First-principles data

Crystal, Space group, System, Theory, Remark, Result, measured
trigonal In2TeO6, P321, -, DFT-r2SCAN, -, "mean linear thermal expansion at 300 K in the full quasi-harmonic approximation by r2SCAN 5.0 10⁻⁶/K; share of the positive part of the expansion at 300 K that modes with a negative Grüneisen parameter cancel, by r2SCAN 0.00 %", -
double perovskite Ba2NiWO6, -, "(100) facet, on: cation", r2SCAN+U, with the H2O split, adsorption energy of H2O on a metal or metalloid ion -1.77 eV; adsorption energy of H2O on a metal or metalloid ion less that of NH3 -0.90 eV, -
NiAs-type MgTe, P63/mmc, P on Te's site, a hydrogen-like model (on r2SCAN+rVV10's band mass), a hydrogen-like estimate, "defect's acceptor level, above the valence-band top 0.02 eV; defect's deepest level, from the nearer band edge 0.02 eV", -
4H-BaRhO3, -, -, DFT-r2SCAN, -, density 6.95 g/cm³; energy above competing phases 15 meV/atom; cohesive energy 5.05 eV/atom; states at Fermi level 0.49 per eV per atom, -
cubic Zr6Ni7Al16, Fm-3m, -, DFT-r2SCAN, -, calculated band gap 0.00 eV, -
hexagonal close-packed Y, -, no spin, r2SCAN+rVV10, -, volume 33.0 Å³ per atom, Y (P63/mmc): volume = 33.01 Å³/atom (diffraction)
ZnSO4, Pnma, -, DFT-r2SCAN, -, energy of formation -1.57 eV per atom, "formation enthalpy = -981.4 kJ/mol (rhombic, 298 K)"
PaSbO5, C2/c, -, DFT-HSE06, -, calculated least direct gap 4.68 eV; calculated band gap with spin-orbit coupling 4.46 eV, -
Ta6CN2, P-31m, -, DFT-r2SCAN, −2.38 eV and −2.95 eV on other faces, adsorption energy of F by r2SCAN -2.454 eV, -
δ-SrSiO3, -, C_i, DFT-r2SCAN, -, volume that one added C atom takes up 13.0 Å³; change of the cell's net moment with one C atom added 2 μB, -
monoclinic Na3NbO4, C2/m, -, r2SCAN+rVV10, -, density 3.93 g/cm³; energy above competing phases -113 meV/atom; cohesive energy 5.17 eV/atom, density = 3.84 g/cm³ (monoclinic)
Li2PdGa, F-43m, (100) surface, DFT-r2SCAN, -, surface energy 1.03 J/m², -
rhombohedral GaSnO2, R-3m, -, DFT-r2SCAN, with most of the surface rearranged, elongation of the equilibrium shape 1; flatness of the equilibrium shape 1.15; share of the equilibrium shape on its main form of face 65 %; mean surface energy of the equilibrium shape 0.45 J/m²; formation energy of a 5 nm particle -1.472 eV per atom; sphericity of the equilibrium shape 0.88, -
monoclinic La28Pd11Pt, Cm, -, DFT-r2SCAN, -, volume 30.8 Å³ per atom, -
orthorhombic Ag2CdGeS4, Pna21, Ga_Ge, "the study of a defect (r2SCAN, against HSE06's band edges)", -, "defect's formation energy in mid-gap, under the growth that favours it 0.36 eV", -
tetragonal SnGeF6, I4/mcm, no spin, r2SCAN0, -, calculated least direct gap 6.08 eV; density 3.57 g/cm³, -
ZnGaAlO4, Imma, -, evGW0 from r2SCAN, -, least direct gap by evGW0 6.45 eV, -
Nb4CoGe, P4/mcc, (100) surface, DFT-r2SCAN, "on (100), with the saddle 0.49 eV below the gas", barrier to splitting gaseous H2 in r2SCAN 0 eV, -
Mg14ZnFeSi8O32, P-1, -, r2SCAN+U, -, volume 10.4 Å³ per atom, -
α-AgSbS2, Cc, no spin, DFT-r2SCAN, -, energy of formation -0.21 eV per atom, "AgSbS2 (phase not stated): formation enthalpy = -103 kJ/mol, or -0.267 eV/atom (298 K, EMF)"
Mg2TeO5, C2/c, -, DFT-HSE06, -, calculated band gap 4.48 eV, -
paraelectric LiNbO3, -, -, r2SCAN+rVV10, -, energy of formation -2.81 eV per atom, "LiNbO3 (rhombohedral, R3c): formation enthalpy = -1342 kJ/mol (powder, 298 K, oxide melt solution calorimetry with thermochemical cycle)"
trigonal Ge3TeSe2, P3m1, -, r2SCAN+rVV10, -, energy of the cheapest swap of two unlike atoms 1.25 eV, -
monoclinic Cs2Gd2Sb2Se9, C2/m, -, r2SCAN+rVV10, -, energy of formation -1.20 eV per atom, -
tetragonal Dy4Cd, I4/mmm, -, DFT-r2SCAN, -, bulk modulus 47 GPa, -
Ti5VC6, C2/m, -, DFT (LDA), -, energy of formation -0.88 eV per atom, -
rhombohedral Y6WO12, R-3, -, r2SCAN+rVV10, -, elongation of the equilibrium shape 1; flatness of the equilibrium shape 1.13; share of the equilibrium shape on its main form of face 61 %; mean surface energy of the equilibrium shape 1.201 J/m²; formation energy of a 5 nm particle -3.542 eV per atom; sphericity of the equilibrium shape 0.86, -
monoclinic Ba6La2Fe4O15, Cc, Mg_i, r2SCAN+U, -, voltage for one added Mg atom -0.05 V; volume that one added Mg atom takes up 19.6 Å³; change of the cell's net moment with one Mg atom added -2 μB, -
Y3ScO6, Ia-3, -, DFT-r2SCAN, -, bulk modulus 153 GPa, -
monoclinic Hf3NiSi3, C2/m, (001) facet, the study of adsorption in BEEF-vdW (on RPBE's structures), -, spread of the adsorption energy of CO over BEEF-vdW's ensemble 0.18 eV, -
orthorhombic MgGaAl, Pnma, (112) facet, DFT-r2SCAN, -, work function 4.08 eV, -
hexagonal Hf2Fe3Cu, P63/mmc, -, DFT-r2SCAN, -, net moment 0.00 μB per atom, -